{"compound": "SiC", "space_group": "Cmc21", "system": "N substituting for C (site 1 of 2), under -1% of biaxial strain in the (10-10) plane, 6.25% N", "method": "DFT (PBEsol)", "unit-cell edge length a [Å]": 3.053, "b [Å]": 5.364, "lattice parameter c [Å]": 9.993, "avg. dopant–NN distance (4 neighbors) [Å]": 1.910, "change in cell volume per atom [%]": 0.038}
{"compound": "Ti8Si7Ge", "space_group": "P2/m", "system": "Ga substituting for Si (site 5 of 5), 1 in 14", "method": "DFT (PBEsol)", "unit-cell edge length a [Å]": 7.594, "b [Å]": 3.637, "lattice parameter c [Å]": 8.311, "avg. dopant–NN distance (12 neighbors) [Å]": 2.738, "change in cell volume per atom [%]": 0.222}
{"compound": "NiPtCoFe", "space_group": "Pmmm, No. 47", "system": "substitutional gold impurity at the platinum site, under -1% of biaxial strain in the (001) plane ({001} on the underlying tetragonal axes), 25% Au", "method": "DFT (PBE)", "unit-cell edge length a [Å]": 3.606, "b [Å]": 3.627, "lattice parameter c [Å]": 3.806, "avg. dopant–NN distance (12 neighbors) [Å]": 2.621, "change in cell volume per atom [%]": 0.865}
{"compound": "ZrHf₂C₃", "space_group": "P-3m1, No. 164", "system": "substitutional phosphorus impurity at the carbon site (next to 3 Hf and 3 Zr), 1 in 12", "method": "DFT (r2SCAN)", "unit-cell edge length a [Å]": 3.332, "lattice parameter c [Å]": 8.167, "avg. dopant–NN distance (6 neighbors) [Å]": 2.466, "change in cell volume per atom [%]": 3.412}
{"compound": "CuSc₂GeN₄", "space_group": "P-6m2, No. 187", "method": "DFT (PBEsol)", "unit-cell edge length a [Å]": 3.394, "lattice parameter c [Å]": 9.647, "density ρ [g/cm3]": 4.868, "mean nearest-neighbour distance [Å]": 2.006, "shortest interatomic contact [Å]": 1.960}
{"compound": "In3GaSe4", "space_group": "P3m1", "method": "PBE+D3(BJ)", "unit-cell edge length a [Å]": 3.963, "lattice parameter c [Å]": 16.59}
{"compound": "Ir₃La", "space_group": "R-3m, No. 166", "method": "DFT (r2SCAN)", "unit-cell edge length a [Å]": 5.392, "lattice parameter c [Å]": 26.59, "density ρ [g/cm3]": 15.97, "mean nearest-neighbour distance [Å]": 2.751, "avg. distance from La to its 16 NNs [Å]": 3.296, "experiment": "a = 5.32, c = 26.34 Å (rhombohedral PuNi3 type, hexagonal setting, diffraction)"}
{"compound": "Al3P2As", "space_group": "I-4m2", "system": "Ge substituting for Al (next to 4 P), 1 in 15", "method": "DFT (LDA)", "unit-cell edge length a [Å]": 3.885, "lattice parameter c [Å]": 16.53, "avg. dopant–NN distance (4 neighbors) [Å]": 2.380, "change in cell volume per atom [%]": -0.146}
{"compound": "Zn2GeSiN4", "space_group": "Pc", "method": "DFT (PBEsol)", "unit-cell edge length a [Å]": 5.109, "b [Å]": 6.330, "lattice parameter c [Å]": 5.338}
{"compound": "W₂TaSi₆", "space_group": "C2/m, No. 12", "method": "DFT (r2SCAN)", "unit-cell edge length a [Å]": 8.542, "b [Å]": 3.221, "lattice parameter c [Å]": 9.707}
{"compound": "NiPd", "space_group": "C2/m, No. 12", "method": "DFT (PBEsol)", "unit-cell edge length a [Å]": 8.747, "b [Å]": 2.661, "lattice parameter c [Å]": 8.893}
{"compound": "wurtzite MgTe", "system": "substitutional phosphorus impurity at the tellurium site, 1 in 18", "method": "DFT (PBEsol)", "unit-cell edge length a [Å]": 4.535, "lattice parameter c [Å]": 7.375, "avg. dopant–NN distance (4 neighbors) [Å]": 2.487, "change in cell volume per atom [%]": -1.725}
{"compound": "NiPtCoFe₃", "space_group": "P4mm, No. 99", "system": "substitutional aluminum impurity at the iron site (next to 4 Co, 4 Fe and 4 Pt), 8.33% Al", "method": "DFT (PBEsol)", "unit-cell edge length a [Å]": 2.656, "lattice parameter c [Å]": 10.05, "avg. dopant–NN distance (12 neighbors) [Å]": 2.589, "change in cell volume per atom [%]": 0.381}
{"compound": "Zr₃GeO₈", "space_group": "I-42m, No. 121", "system": "substitutional scandium impurity at the zirconium site (8-fold site), 1 in 6", "method": "DFT (PBEsol)", "unit-cell edge length a [Å]": 5.003, "lattice parameter c [Å]": 10.37, "avg. dopant–NN distance (8 neighbors) [Å]": 2.214, "change in cell volume per atom [%]": -0.004}
{"compound": "ferroelectric TaLiO₃", "system": "substitutional nitrogen impurity at the oxygen site, 4.17% N", "method": "DFT (PBEsol)", "unit-cell edge length a [Å]": 5.152, "lattice parameter c [Å]": 13.81, "avg. dopant–NN distance (4 neighbors) [Å]": 2.124, "change in cell volume per atom [%]": 0.546}
{"compound": "Ta₂PdS₃Se₃", "space_group": "Cm, No. 8", "method": "PBE+D3(BJ)", "unit-cell edge length a [Å]": 11.93, "b [Å]": 3.290, "lattice parameter c [Å]": 10.17, "density ρ [g/cm3]": 7.389, "mean nearest-neighbour distance [Å]": 2.455, "conventional-cell β [deg]": 115.5}
{"compound": "ordered AlTe₀.₅Se₀.₁₂₅S₀.₃₇₅", "system": "2D slab", "method": "DFT (r2SCAN)", "unit-cell edge length a [Å]": 7.718, "b [Å]": 13.37, "vertical height h between the lowest and highest atoms [Å]": 5.016}
{"compound": "TaNbC", "space_group": "P3m1", "method": "DFT (PBEsol)", "unit-cell edge length a [Å]": 3.102, "lattice parameter c [Å]": 4.934}
{"compound": "NbMn₃Li₂O₈", "space_group": "C2/m, No. 12", "system": "substitutional germanium impurity at the manganese site (site 2 of 2), 1 in 6", "method": "DFT (PBE)", "unit-cell edge length a [Å]": 10.12, "b [Å]": 6.117, "lattice parameter c [Å]": 6.164, "avg. dopant–NN distance (6 neighbors) [Å]": 1.968, "change in cell volume per atom [%]": 0.603}
{"compound": "GeSi₂N₄", "space_group": "R3m, No. 160", "method": "DFT (PBEsol)", "unit-cell edge length a [Å]": 5.581, "lattice parameter c [Å]": 13.74}
{"compound": "GeBiSbSe₄", "system": "substitutional magnesium impurity at the antimony site in a sheet, 1 in 4", "method": "DFT (PBEsol)", "unit-cell edge length a [Å]": 3.955, "vertical height h between the lowest and highest atoms [Å]": 10.43, "avg. dopant–NN distance (6 neighbors) [Å]": 2.775, "relative variation of the area per atom [%]": -1.729}
{"compound": "PbO", "system": "2D slab", "method": "DFT (PBE)", "unit-cell edge length a [Å]": 4.048, "mean nearest-neighbour distance [Å]": 2.352, "vertical height h between the lowest and highest atoms [Å]": 2.396, "avg. distance from O to its 4 NNs [Å]": 2.352}
{"compound": "ordered Si₀.₅Ge₀.₁₂₅Sn₀.₃₇₅", "space_group": "Cm, No. 8", "system": "substitutional antimony impurity at the germanium site, 1 in 4", "method": "DFT (PBE)", "unit-cell edge length a [Å]": 8.434, "b [Å]": 8.497, "lattice parameter c [Å]": 5.965, "avg. dopant–NN distance (4 neighbors) [Å]": 2.724, "change in cell volume per atom [%]": 1.718}
{"compound": "Mo2Se3Te", "space_group": "P3m1", "system": "Bi substituting for Se (site 2 of 3), 1 in 12", "method": "PBE+D3(BJ)", "unit-cell edge length a [Å]": 3.346, "lattice parameter c [Å]": 13.04, "avg. dopant–NN distance (3 neighbors) [Å]": 2.843, "change in cell volume per atom [%]": 1.536}